Computed values

| crystal | space group | case | lab value | functional | remark | result |
|---|---|---|---|---|---|---|
| ScGeInTe4 | - | nanosheet | - | DFT (LDA) | - | density of states N(E) averaged over approximately EF ± 0.2 eV 0.420 states/eV per atom |
| ScCrGa2 | Pmmm | on the lattice of ScNbGa2 | - | DFT-PBEsol | - | density of states N(E) averaged over approximately EF ± 0.2 eV 0.864 states/eV per atom; average Fermi velocity 2.874 10⁵ m/s; spin polarization near EF -1.02 %; largest local magnetic moment (spin contribution) 2.841 μ_B |
| La2NiTiO6 | P4/mmm, No. 123 | lattice fixed to that of La2NiHfO6 | unstrained La2NiTiO6 (P21/c): ordered moment = 2.05 μB (for Ni, 1.5 K, neutron powder diffraction) | DFT-PBEsol | - | density of states N(E) averaged over approximately EF ± 0.2 eV 0.200 states/eV per atom; spin polarization near EF 6.05 %; largest local magnetic moment (spin contribution) 0.474 μ_B |
| Rh2NiCu2Al5 | C2/m, No. 12 | +1.6% strain along [010], no Poisson relaxation | - | DFT-PBEsol | - | density of states N(E) averaged over approximately EF ± 0.2 eV 0.318 states/eV per atom; E(ε) − E(0) 2.813 meV/atom; uniaxial stress (tension positive) 4.139 GPa |
| RbCuAlN2 | P-4m2, No. 115 | - | - | DFT (r2SCAN) | - | density of states N(E) averaged over approximately EF ± 0.2 eV 0.132 states/eV per atom; spin polarization near EF 24.69 %; largest local magnetic moment (spin contribution) 0.462 μ_B |
| Zr4CN3 | R-3m | - | - | DFT (r2SCAN) | - | density of states N(E) averaged over approximately EF ± 0.2 eV 0.285 states/eV per atom |
| Zr3VC4 | Pm-3m, No. 221 | (110) biaxial strain, ε = -1% | - | DFT (LDA) | - | density of states N(E) averaged over approximately EF ± 0.2 eV 0.329 states/eV per atom; E(ε) − E(0) 4.118 meV/atom; average in-plane stress (tensile positive) -5.818 GPa |
| HfPdSe4 | P2/m, No. 10 | (100) biaxial strain, ε = +3% | - | DFT (LDA) | doubtful | density of states N(E) averaged over approximately EF ± 0.2 eV 0.278 states/eV per atom |